Relaxed structures from a DFT study of interstitial Pd in WO3 (P21/c)

They can include metastable forms and reference structures, such as a clean host or a free molecule. Learned potentials proposed many of the starting structures, and made any amorphous part.

A periodic cell (O48PdW16, charge -1, net moment 1 μB), relaxed in DD-RSH-CAM with forces of up to 0.33 eV/Å left:
65
Lattice="0 -10.3897 0 10.5708 0 0.0118 5.0934 -5.1948 7.7434" pbc="T T T"
O 3.917 -6.688 0.024
O 9.331 -6.697 0.022
Pd 1.317 -6.573 0.026
O 3.999 -1.506 0.044
O 9.249 -1.492 0.054
W 1.275 -9.11 1.733
W 6.548 -9.062 1.669
W 6.56 -3.903 1.671
W 1.258 -3.845 1.709
O 2.522 -10.45 1.754
O 7.809 -10.448 1.803
O 5.157 -10.314 1.803
O 10.453 -10.314 1.795
O 2.525 -5.259 1.836
O 7.814 -5.262 1.764
O 5.158 -5.123 1.776
O 10.442 -5.125 1.843
O 5.305 -7.71 2.048
O 2.664 -7.865 2.147
O 7.933 -7.851 2.056
O 2.649 -2.651 2.062
O 7.933 -2.665 2.1
O 5.305 -2.531 2.102
O 10.583 -2.515 2.065
W 3.94 -11.682 2.187
W 9.156 -11.669 2.196
O 10.574 -7.729 2.153
W 3.913 -6.475 2.221
W 9.189 -6.485 2.224
O 6.485 -9.264 3.816
O 6.504 -4.156 3.827
O 11.773 -4.088 3.847
O 3.851 -11.472 3.894
O 9.181 -11.474 3.907
O 11.781 -9.318 3.858
O 3.932 -6.271 3.925
O 9.108 -6.276 3.926
W 6.45 -9.101 5.526
W 6.468 -3.913 5.525
O 5.057 -13.076 5.613
O 7.72 -12.927 5.628
W 11.756 -9.074 5.566
W 11.73 -3.941 5.562
O 10.351 -13.06 5.681
O 12.989 -12.921 5.685
O 5.067 -7.868 5.69
O 10.349 -7.865 5.662
O 7.706 -7.726 5.689
O 13.01 -7.719 5.66
O 5.216 -10.473 5.895
O 7.849 -10.319 5.915
O 10.488 -5.277 5.932
W 9.129 -11.689 6.044
W 14.35 -11.719 6.037
O 10.505 -10.463 5.974
O 13.137 -10.322 5.972
O 5.226 -5.264 5.987
O 7.836 -5.126 5.997
O 13.134 -5.13 5.952
W 9.078 -6.515 6.078
W 14.398 -6.491 6.09
O 11.669 -14.104 7.7
O 6.38 -13.972 7.742
O 6.385 -8.974 7.721
O 11.678 -8.871 7.709

A periodic cell (O48PdW16, charge +3, net moment 1 μB), relaxed in DD-RSH-CAM:
65
Lattice="0 -10.3897 0 10.5708 0 0.0118 5.0934 -5.1948 7.7434" pbc="T T T"
O 1.299 -8.857 0.024
O 6.485 -8.889 0.025
O 4.089 -6.679 0.04
O 1.296 -3.524 0.078
O 3.919 -1.627 0.128
O 9.308 -1.381 0.088
Pd 0.634 -6.37 0.401
O 2.285 -5.503 1.536
W 1.473 -9.146 1.744
W 6.323 -9.066 1.725
W 6.717 -3.861 1.711
O 2.408 -10.651 1.793
O 4.974 -10.256 1.774
O 7.732 -5.404 1.781
O 10.288 -4.987 1.756
W 11.697 -3.728 1.789
O 7.636 -10.502 1.866
O 10.326 -10.119 1.93
O 5.049 -4.98 1.875
O 10.776 -7.435 2.007
O 8.042 -2.723 2.032
O 2.795 -8 2.056
O 5.338 -7.613 2.143
O 5.412 -2.453 2.147
W 3.953 -11.84 2.229
W 9.134 -11.427 2.209
O 7.991 -7.998 2.194
W 3.884 -6.305 2.154
O 2.762 -2.827 2.249
O 10.639 -2.378 2.166
W 9.053 -6.601 2.297
O 11.816 -9.2 3.844
O 6.624 -4.101 3.848
O 9.102 -11.431 3.927
O 6.343 -9.402 3.937
O 3.741 -6.196 3.862
O 11.74 -4.213 3.867
O 3.935 -11.471 3.958
O 9.104 -6.334 3.975
W 6.5 -3.796 5.543
O 5.062 -13.115 5.589
O 10.324 -13.144 5.614
W 6.336 -9.098 5.627
W 11.741 -8.955 5.562
W 11.562 -4.023 5.582
O 7.729 -12.899 5.729
O 12.936 -12.898 5.708
O 4.969 -7.956 5.692
O 10.287 -7.939 5.691
O 7.649 -7.756 5.684
O 12.967 -7.661 5.739
W 14.222 -11.748 5.923
O 10.653 -10.533 5.944
O 5.286 -5.322 5.926
O 7.948 -10.269 6.037
O 13.263 -10.275 5.972
O 10.504 -5.413 5.993
O 13.167 -5.05 6.029
W 9.169 -11.558 6.085
W 14.405 -6.354 6.12
O 7.878 -5.148 6.08
W 8.949 -6.554 6.164
O 5.439 -10.629 6.313
O 11.708 -8.92 7.747
O 14.466 -12.034 7.751

A periodic cell (O48PdW16, charge +3, atomic moments summing to 0.9 μB), relaxed in r2SCAN with forces of up to 0.16 eV/Å left:
65
Lattice="0 -10.3897 0 10.5708 0 0.0118 5.0934 -5.1948 7.7434" pbc="T T T"
O 6.457 -8.697 0.038
O 3.873 -1.685 0.024
O 9.217 -6.869 0.069
O 3.993 -6.817 0.084
O 9.174 -1.588 0.126
O 5.061 -5.001 1.623
O 2.419 -10.588 1.747
O 4.987 -10.16 1.748
O 10.291 -10.173 1.734
W 1.242 -9.215 1.676
W 6.43 -9.079 1.747
O 10.323 -4.97 1.68
W 6.564 -3.992 1.668
W 11.661 -3.773 1.728
O 7.661 -10.513 1.763
O 2.377 -5.361 1.792
O 7.759 -5.352 1.753
W 3.741 -6.458 2.058
W 3.926 -11.815 2.24
O 2.819 -7.982 2.179
O 8.087 -7.989 2.245
O 10.808 -7.572 2.159
W 9.25 -6.613 2.23
O 2.759 -2.819 2.225
O 5.464 -2.393 2.151
O 10.686 -2.306 2.217
W 9.045 -11.647 2.295
O 8.036 -2.737 2.317
O 5.564 -7.492 2.456
O 6.472 -9.519 3.927
O 11.819 -9.401 3.861
O 9.239 -6.189 3.933
O 3.973 -6.053 3.885
O 6.492 -4.301 3.883
O 11.697 -4.214 3.888
O 3.902 -11.459 3.958
O 9.119 -11.249 4.009
Pd 5.863 -6.561 4.297
O 7.479 -7.477 5.388
O 10.115 -13.174 5.573
O 12.785 -12.809 5.642
O 7.553 -12.684 5.56
W 6.32 -9.246 5.648
W 11.918 -9.131 5.585
O 4.877 -8.036 5.583
O 12.869 -7.52 5.553
W 11.531 -3.912 5.603
W 6.666 -3.848 5.627
O 4.907 -13.292 5.668
O 10.21 -8.064 5.656
O 13.313 -10.193 6.004
W 9.112 -6.673 6.038
O 5.427 -5.559 5.985
O 8.04 -4.946 6.016
W 14.336 -11.937 6.071
W 9.142 -11.534 6.097
O 5.327 -10.665 6.095
O 10.674 -10.598 6.095
O 10.6 -5.435 6.091
O 8.006 -10.101 6.173
W 14.24 -6.394 6.179
O 13.234 -4.929 6.165
O 6.421 -14.051 7.682
O 11.793 -8.774 7.709
O 6.38 -8.706 7.728

A periodic cell (O48PdW16, charge +3, atomic moments summing to 0.9 μB), relaxed in r2SCAN with forces of up to 0.13 eV/Å left:
65
Lattice="0 -10.3897 0 10.5708 0 0.0118 5.0934 -5.1948 7.7434" pbc="T T T"
O 6.504 -8.784 0.009
O 1.305 -8.695 0.007
O 9.351 -6.935 0.015
O 4.063 -6.796 0.063
O 1.284 -3.475 0.053
O 3.937 -1.739 0.132
O 9.291 -1.524 0.101
Pd 0.671 -6.427 0.413
O 2.283 -5.518 1.516
O 2.363 -10.695 1.673
O 4.919 -10.198 1.691
W 1.474 -9.15 1.749
W 6.34 -9.074 1.725
O 7.686 -5.462 1.665
O 10.246 -4.946 1.721
W 6.721 -3.864 1.709
O 7.59 -10.568 1.775
O 10.292 -10.088 1.823
O 5.024 -4.924 1.797
W 11.698 -3.743 1.787
O 2.84 -8.035 2.146
O 10.803 -7.422 2.108
O 8.115 -2.79 2.135
W 3.957 -11.84 2.226
W 9.139 -11.445 2.2
O 5.399 -7.56 2.226
W 3.913 -6.318 2.166
O 5.487 -2.385 2.232
O 8.032 -8.046 2.285
W 9.051 -6.588 2.306
O 2.812 -2.876 2.294
O 10.701 -2.335 2.251
O 11.814 -9.342 3.824
O 6.62 -4.231 3.837
O 9.114 -11.301 3.941
O 6.372 -9.495 3.908
O 3.777 -6.1 3.896
O 11.77 -4.306 3.861
O 3.894 -11.358 3.952
O 9.076 -6.196 3.994
O 4.974 -13.181 5.496
O 10.242 -13.209 5.546
W 6.477 -3.8 5.534
O 7.655 -12.814 5.622
O 12.85 -12.815 5.644
W 6.346 -9.105 5.613
W 11.725 -8.965 5.555
O 4.894 -8.025 5.622
O 10.197 -8.016 5.6
O 7.561 -7.661 5.608
O 12.879 -7.573 5.628
W 11.578 -4.024 5.59
W 14.215 -11.723 5.939
O 10.705 -10.593 6.041
O 5.358 -5.382 6.031
W 9.164 -11.572 6.1
O 7.994 -10.197 6.124
O 13.304 -10.192 6.069
W 14.411 -6.372 6.123
O 10.579 -5.481 6.066
O 13.238 -4.976 6.112
W 8.954 -6.537 6.163
O 7.939 -5.061 6.188
O 5.467 -10.693 6.305
O 11.714 -8.783 7.732

A periodic cell (O48PdW16, charge +1, atomic moments summing to 1 μB), relaxed in r2SCAN with forces of up to 0.15 eV/Å left:
65
Lattice="0 -10.3897 0 10.5708 0 0.0118 5.0934 -5.1948 7.7434" pbc="T T T"
O 3.943 -6.765 0.085
O 9.236 -6.809 0.061
O 3.955 -1.621 0.054
O 9.21 -1.604 0.081
O 2.446 -10.536 1.739
O 5.019 -10.156 1.655
O 10.319 -10.162 1.672
W 1.234 -9.157 1.713
W 6.53 -9.134 1.7
O 7.726 -5.344 1.718
O 5.03 -4.961 1.661
O 10.32 -4.973 1.68
W 6.528 -3.963 1.657
W 1.232 -3.94 1.663
O 7.722 -10.537 1.762
O 2.436 -5.327 1.75
W 3.936 -11.771 2.227
W 9.187 -11.766 2.226
O 8.068 -7.961 2.232
O 10.762 -7.551 2.167
O 5.465 -7.544 2.174
W 9.208 -6.559 2.224
O 2.789 -2.766 2.223
O 5.496 -2.351 2.158
O 10.762 -2.345 2.156
O 2.785 -7.938 2.267
W 3.912 -6.527 2.257
O 8.072 -2.781 2.256
O 6.444 -9.4 3.845
O 11.763 -9.409 3.843
O 6.433 -4.255 3.814
O 11.75 -4.187 3.841
O 3.933 -11.359 3.934
O 9.226 -11.354 3.943
O 9.205 -6.166 3.932
O 3.935 -6.111 3.961
O 7.535 -12.741 5.414
O 12.87 -12.769 5.548
W 6.426 -8.973 5.549
O 7.585 -7.595 5.536
O 12.872 -7.563 5.528
W 6.463 -3.801 5.502
W 11.772 -3.809 5.548
O 4.887 -13.229 5.604
W 11.82 -9.011 5.559
O 10.188 -8.051 5.609
O 4.876 -8.001 5.604
O 10.175 -13.235 5.655
W 9.129 -11.554 6.047
O 7.952 -10.193 6.034
O 13.25 -10.2 6.032
O 7.956 -5.044 6.006
W 14.449 -11.632 6.096
O 5.357 -10.594 6.093
O 10.639 -10.6 6.081
W 9.197 -6.503 6.074
W 14.436 -6.383 6.121
O 5.359 -5.383 6.132
O 10.656 -5.421 6.067
O 13.244 -4.99 6.059
Pd 8.785 -14.031 7.392
O 11.714 -13.96 7.723
O 6.503 -13.934 7.717
O 6.433 -8.757 7.692
O 11.732 -8.755 7.689
